Calculations on Ni2CuIn [No. 123] with DFT (r2SCAN) yield a volume of 13.0 Å³ per atom. With DFT-PBEsol, we obtain for KBaP [No. 216] (-1.2% biaxial strain in the (110) plane) a volume of 35.3 Å³ per atom. With DFT-PBEsol, we obtain for PtPd5Ni6 [Pmm2] a volume of 12.7 Å³ per atom. Calculations on As [Pm-3m] with rev-vdW-DF2 (remark: doubtful: two programs disagree under rev-vdW-DF2) yield a volume of 20.4 Å³ per atom. Experimentally, As (R-3m) has a volume of 21.33 Å³/atom (78 K, diffraction).